Within PET-OMat-S (machine-learned potential), orthorhombic MnB₄ (manganese tetraboride) (space group Immm, orthorhombic) (-1.2% biaxial strain in the (100) plane) is found to have a volume of 7 Å³ per atom. When unstrained MnB4 (C2/m) is measured, the volume is 7.33 Å³/atom (diffraction).
Within r²SCAN, Ti10ON (space group P-1) (+1% uniaxial strain along [001]) is found to have a volume of 15 Å³ per atom.
Zn3CuS4 (space group P-43m) was studied in SevenNet-0 (machine-learned potential), where its volume equals 20 Å³ per atom.
Within GGA-PBEsol, TlNiAlF6 (space group P312) is found to have a volume of 15 Å³ per atom.
Within PET-MAD-S 1.6 (machine-learned potential), Pd4Cu3Pb (space group I4/mmm) is found to have a volume of 15 Å³ per atom.
Within MACE-MPA-0 (machine-learned potential), MnAl2Ge (space group P63/mmc) is found to have a volume of 14 Å³ per atom.
monoclinic Al₃P₂As (space group C2/c, monoclinic) was studied in BEEF-vdW, where its volume equals 17 Å³ per atom.
Within r²SCAN, La2Pd3CuAl4 (space group P-4m2) is found to have a volume of 20 Å³ per atom.